* α-Zn3P2: HSE06 length of lattice vector a 8.088 Å, lattice constant c 11.40 Å, ρ 4.596 g/cm³, average nearest-neighbor distance 2.363 Å, shortest P–neighbor distance in the first coordination shell 2.332 Å, longest P–X distance (X = first-shell neighbor) 2.599 Å [experiment: a = 8.097, c = 11.45 Å (tetragonal), density 4.55 g/cm³ (288 to 298 K)]
* hexagonal Lu6ZnIn2 (#189): PBEsol mean atomic volume 24.7 A^3/atom
* trigonal ordered W0.5Mo0.5O3 (#156), P3m1 ordering, 33% unlike pairs: HSE06 calculated Eg 3.06 eV
* monoclinic ZrNb4 (#12): r2SCAN K0 149 GPa
* cubic CsPbBr3 (Pm-3m): r2SCAN mean atomic volume 42.0 A^3/atom [experiment: volume 40.45 Å³/atom (diffraction)]
* monoclinic MgSiN2 (#8), keeping the MgGeN2 lattice: evGW0@r²SCAN calculated Eg 4.04 eV [experiment: unstrained MgSiN2 (Pna21): band gap 5.6 eV (X-ray emission and absorption)]
* rhombohedral ZnCuSn2O6 (#146): PBEsol mean atomic volume 11.2 A^3/atom
* monoclinic Cu2VTe3 (#11): LDA net magnetization 0.20 μB/atom